Simulation summary

GGA-PBEsol run on WN (P63mc), started as wurtzite finished: density of states within about 0.2 eV of the Fermi level = 0.689 states/eV per atom, mean Fermi velocity = 3.961 10⁵ m/s, energy relative to the P63mc structure = 176.3 meV/atom
vdW-DF3-opt2 run on GaB3N2P2, sheet, -1% uniaxial strain in its plane, at right angles to a shortest lattice vector finished: calculated smallest direct gap = 2.074 eV
r²SCAN run on Cd5S2SeTe2 (I4mm) finished: reflectance at 589 nm = 27.14 %, refractive index at 589 nm = 3.148, extinction coefficient at 589 nm = 0.274, refractive index at 193 nm = 1.747, extinction coefficient at 193 nm = 1.728
r²SCAN run on Ta2Nb4As3Bi3 (Cm), +3% biaxial strain in the (100) plane, other dimensions held finished: mean distance to the nearest neighbour = 2.734 Å, shortest distance from Nb to its first shell of neighbours = 2.642 Å, longest distance from Nb to its first shell of neighbours = 2.939 Å
PET-OMAD-S (machine-learned potential) run on RuCuZn2 (Fm-3m) (remark: without LO-TO splitting) finished: top optical phonon = 230 cm⁻¹
GGA-PBEsol run on WV2Si6 (C222), +1% axial strain in the [001] direction finished: density of states within about 0.2 eV of the Fermi level = 0.494 states/eV per atom, energy relative to the unstrained cell = 1.722 meV/atom, uniaxial stress, positive in tension = 3.986 GPa
PET-MAD-S 1.6 (machine-learned potential) run on Nb3TiCN3 (P3m1), -3.6% axial strain in the [11-20] direction finished: volume = 11 Å³ per atom
r²SCAN run on IrPd2CoGe8 (C2) finished: shortest distance from Ir to its first shell of neighbours = 2.575 Å, longest distance from Ir to its first shell of neighbours = 2.751 Å
PET-MAD-S 1.6 (machine-learned potential) run on W3TaC2N2 (Cm), +1.6% axial strain in the [001] direction finished: energy relative to the unstrained cell = 3.629 meV/atom, uniaxial stress, positive in tension = 6.941 GPa
LDA run on Li5PS4Cl2 (Amm2), -1.5% axial strain in the [010] direction finished: mean electron mass = 1.22 electron masses
vdW-DF2 run on HfSSe (C2/m), at 1.5 GPa finished: hole mass (harmonic mean over directions) = 0.508 m_e
GGA-PBEsol run on Pt4S (P-421c), P = 5 GPa finished: volume = 15 Å³ per atom
PET-OMat-S (machine-learned potential) run on TiCo2Si2 (I4/mmm) finished: elastic constant C44 = 70.11 GPa, Poisson's ratio (Hill average) = 0.312, longitudinal speed of sound in a polycrystal = 6.907 km/s, transverse speed of sound in a polycrystal = 3.607 km/s, elastic Debye temperature = 512.9 K
HSE run on Mg2TeO5 (Cmcm) finished: onset of strong absorption (10 per μm) = 5.487 eV, reflectance at 589 nm = 7.219 %, refractive index at 589 nm = 1.735, extinction coefficient at 589 nm = 0.000, refractive index at 193 nm = 1.960, extinction coefficient at 193 nm = 0.530
GGA-PBEsol run on CdPd2Ba (Pmmn), constrained to the BaPd2Ga lattice finished: calculated band gap = 0.0 eV
r²SCAN run on Ru3FeSc2C2P2 (Cm), +1.6% biaxial (100) strain at constant perpendicular cell length finished: calculated band gap = 0.0 eV
PET-OMat-S (machine-learned potential) run on AlB2-type ZrB2, -1% axial strain in the [1-100] direction finished: volume = 10 Å³ per atom [lab value: unstrained ZrB2 (P6/mmm): volume 10.18 Å³/atom (diffraction)]
PET-MAD-S 1.6 (machine-learned potential) run on Bi2Fr9Sb (Immm) (remark: doubtful: it relaxed to a cell whose proportions differ from the given one's by over 8%) finished: volume = 60 Å³ per atom
SOGGA run on SnPbPt2 (Fdd2) finished: volume = 21 Å³ per atom
optB86b-vdW run on BiIn2Se (P4/mmm) finished: volume = 28 Å³ per atom
GGA-PBEsol run on Li3NbS2Se2 (Cmm2), +1.6% biaxial strain in the (100) plane (remark: doubtful) finished: hole mass (harmonic mean over directions) = 1.780 m_e
GGA-PBEsol run on Al2Ga3Zr3 (Pmmm), +1.5% equibiaxial strain in (100) finished: density of states within about 0.2 eV of the Fermi level = 0.496 states/eV per atom, energy relative to the unstrained cell = 4.053 meV/atom, mean in-plane stress, positive in tension = 2.331 GPa
PET-OMat-S (machine-learned potential) run on Mn2HgGeO6 (R3) finished: volume = 12 Å³ per atom
r²SCAN+D3(BJ) run on face-centered cubic Rn finished: density = 5.569 g/cm³, mean distance to the nearest neighbour = 4.541 Å, lattice constant a = 6.421 Å, mean distance from the Rn site to its 12 nearest neighbours = 4.541 Å
MS2 run on CaIn2CdCl6 (R3) (remark: doubtful: it includes the strain energy of another functional's geometry) finished: energy of formation = -1.4 eV per atom
PET-OMAD-S+D3(BJ) (machine-learned potential) run on InLaSe3 (R3m) finished: lowest optical phonon at the zone centre (negative if imaginary) = 30.94 cm⁻¹
GGA-PBEsol run on MgCuInTe3 (Cm) finished: lowest optical phonon at the zone centre (negative if imaginary) = 41.78 cm⁻¹
GGA-PBEsol run on LaCr2Si2 (I4/mmm), -1.6% uniaxial strain along [110] finished: lattice constant a = 3.989 Å, lattice constant c = 10.73 Å, density = 5.815 g/cm³, mean distance to the nearest neighbour = 2.563 Å, shortest distance from La to its first shell of neighbours = 3.078 Å, longest distance from La to its first shell of neighbours = 3.344 Å
LDA run on Cu3Ta5 (P4/mmm) finished: density of states within about 0.2 eV of the Fermi level = 0.739 states/eV per atom
r²SCAN+D3(BJ) run on C6H11NO2 (Pna21) finished: hole mass (harmonic mean over directions) = 2.083 m_e
GGA-PBEsol run on scheelite-type SmAsO4, -0.8% equibiaxial strain in (001) finished: net moment = 0.8 μB per atom
mBEEF run on FeZr3Hf3Sb2 (P-62m) (remark: doubtful: it includes the strain energy of another functional's geometry) finished: energy of formation = -0.5 eV per atom